First-principles data

Calculations on CsCeCdSe₃ (Cmcm, no. 63) with r2SCAN (remark: in its own antiferromagnetic order) yield a net magnetic moment μ of 0.00 μ_B/atom.
Calculations on YMnO₃ (P6₃cm, no. 185) with r2SCAN+D4 yield a net magnetic moment μ of 0.27 μ_B/atom. As measured, YMnO3 (hexagonal, P63cm) has a saturation moment per atom of 0.04 μB (in a saturating field, average per Mn over oxygen-deficient strained film on Al2O3 with coexisting ferromagnetic and antiferromagnetic regions, SQUID magnetometry).
With vdW-DF3-opt2, we obtain for ScRh₃ (Pm3̄m, no. 221) a net magnetic moment μ of 0.00 μ_B/atom.
With r2SCAN+rVV10, we obtain for wüstite (FeO) (remark: in its own antiferromagnetic order) a net magnetic moment μ of 0.00 μ_B/atom.
Calculations on Tb3Fe5O12 (Ia-3d) with vdW-DF2 (remark: 4f moments left out) yield a net magnetic moment μ of 0.25 μ_B/atom. In experiments on it, the saturation moment per atom is 0.91 μB (garnet, saturation moment at 0 K).
With PBE+D3, we obtain for rhombohedral Ni₃S₂ (remark: D3 may have made this false) a net magnetic moment μ of 0.00 μ_B/atom.
With revPBE, we obtain for full-Heusler Mn₂VGa a net magnetic moment μ of 0.49 μ_B/atom. Experimentally, Mn2VGa (Fm-3m) has a saturation moment per atom of 0.415 μB (L2_1).
Calculations on CrF3 (R-3c) with r2SCANh (remark: in its own antiferromagnetic order) yield a net magnetic moment μ of 0.00 μ_B/atom.
With RPBE, we obtain for CeRhIn5 (P4/mmm) (remark: in its own antiferromagnetic order) a net magnetic moment μ of 0.00 μ_B/atom.
Calculations on orthorhombic LuFeO3 (Pnma) with r2SCANh (remark: in its own antiferromagnetic order) yield a net magnetic moment μ of 0.00 μ_B/atom. When LuFeO3 (Pnma) is measured, the saturation moment per atom is 0.0108 μB (orthoferrite, in a saturating field, weak ferromagnetic moment of canted antiferromagnet).
With r2SCAN0, we obtain for NdFeO₃ (Pnma, no. 62) (remark: in its own antiferromagnetic order; 4f moments left out) a net magnetic moment μ of 0.00 μ_B/atom.
With revPBE, we obtain for MnBr₂ (P3̄m1, no. 164) (remark: it relaxed far from the starting structure; in its own antiferromagnetic order) a net magnetic moment μ of 0.00 μ_B/atom.
Calculations on inverse Heusler Fe2CoSi (F-43m) with HSEsol yield a net magnetic moment μ of 1.52 μ_B/atom. When it is measured, the saturation moment per atom is 1.3 μB (polycrystal, 1.8 K, SQUID magnetometry).
With HSE06+D3, we obtain for hcp Er (remark: 4f moments left out) a net magnetic moment μ of 0.64 μ_B/atom. As measured, it has a saturation moment per atom of 9 μB.
With LDA, we obtain for CeB₄ (P4/mbm, no. 127) a net magnetic moment μ of 0.00 μ_B/atom.
Calculations on rutile NiF₂ with BEEF-vdW (remark: in its own antiferromagnetic order) yield a net magnetic moment μ of 0.00 μ_B/atom.
Calculations on Ce₃Ga₃Ge₂O₁₀S₃ (P6̄2c, no. 190) with BEEF-vdW yield a net magnetic moment μ of 0.14 μ_B/atom.
With r2SCANh, we obtain for C14 TiCr₂ (P6₃/mmc, no. 194) a net magnetic moment μ of 0.04 μ_B/atom.
With r2SCAN+D4, we obtain for tetragonal Mn₂Sb a net magnetic moment μ of 0.30 μ_B/atom. When it is measured, the saturation moment per atom is 0.553 μB (polycrystal, SQUID magnetometry).
Calculations on Cr₂(SO₄)₃ (R3̄, no. 148) with r2SCAN (remark: in its own antiferromagnetic order) yield a net magnetic moment μ of 0.00 μ_B/atom.
Calculations on Ba₂GdInSe₅ (Cmc2₁, no. 36) with rev-vdW-DF2 (remark: in its own antiferromagnetic order) yield a net magnetic moment μ of 0.00 μ_B/atom.
Calculations on beta-FeSO₄ with PBE+U (remark: in its own antiferromagnetic order) yield a net magnetic moment μ of 0.00 μ_B/atom.
With HSEsol, we obtain for dolerophanite (Cu₂O(SO₄)) (remark: in its own antiferromagnetic order) a net magnetic moment μ of 0.00 μ_B/atom. Experiment gives CuS0.5O2.5 (alloy, C2/m) a saturation moment per atom of 0.0575 μB (along b, 1.5 K, neutron diffraction).
Calculations on MnGeAs2 (I-42d) with revTPSS (remark: in its own antiferromagnetic order) yield a net magnetic moment μ of 0.00 μ_B/atom.